Calculated properties

When CoFe7 (space group Fm-3m) is calculated with DFT (r2SCAN) (remark: doubtful), the E_f is 0.1 eV per atom.

When AlSb (shear strain of +2.25% between the [110] and [001] directions) is calculated with GW (G0W0@r2SCAN), the calculated band gap is 1.8 eV. In the lab, unstrained AlSb (F-43m) shows a band gap of 1.6 eV (300 K).

When LaTaO4 (space group I41/a) (ε_biax = +3.6% in the (001) plane) is calculated with PET-OMat-S (machine-learned potential) (remark: without LO-TO splitting), the top zone-centre optical mode is 782 cm^-1. When unstrained LaTaO4 (P21/c) is measured, the highest zone-centre phonon is 832 cm⁻¹ (polycrystal, 97.5% dense, infrared reflectivity fit).

We ran SOGGA11-X on wurtzite BP and found that its calculated band gap is 3.4 eV. As measured, BP (adamantine, F-43m) has a band gap of 2.0 eV (300 K).

We ran DFT (LDA) on CaAg2La (space group Fm-3m) and found that its calculated band gap is 0.0 eV.

We ran MACE-MPA-0 (machine-learned potential) on Ti4Ta4CrMo (space group P-1) and found that its bulk modulus B is 155 GPa.

When HfCu2Si2 (space group I4/mmm) is calculated with DFT-PBEsol, the DOS within ~0.2 eV of EF is 0.261 states/eV per atom, the arithmetic mean of the Voigt and Reuss shear moduli is 69.02 GPa, the polycrystalline Young's modulus (Hill) is 181.2 GPa, the elastic stiffness constant C11 is 232.3 GPa, the elastic stiffness constant C12 is 121.2 GPa and the elastic stiffness constant C13 is 123.4 GPa.

When MoAg2Cu (space group I4/mmm) (keeping the MoRh2Cu lattice) is calculated with hybrid DFT (HSE06), the calculated band gap is 0.0 eV.